First-principles data

| crystal | space group | theory | volume [Å³ per atom] | observed |
|---|---|---|---|---|
| Nb4AuC2S | P-6m2 | r²SCAN+D3(BJ) | 14.2 | - |
| Au1 Ge1 La2 | Amm2 | HSE06 | 27.9 | - |
| Cu7Ge | Fm-3m | vdW-DF | 13.2 | - |
| Ag1 Ba1 Te3 Y1 | Cmcm | PBEsol | 30.9 | volume 31.42 Å³/atom (diffraction) |